Calculated properties

Crystal & Symmetry & experimental value & Method & Volume per atom [Å³/atom] \\
\hline
Ga6P3Sb2As & C2 & - & DFT (PBE) & 24 \\
ZrAl$_2$O$_5$ & No. 63 & - & MACE-MPA-0 (machine-learned potential) & 12 \\
InAlSc$_2$O$_6$ & No. 146 & - & MACE-MPA-0 (machine-learned potential) & 11 \\
Ru$_3$ThB$_2$ & No. 191 & volume = 13.54 Å³/atom (diffraction) & DFT (r2SCAN) & 14 \\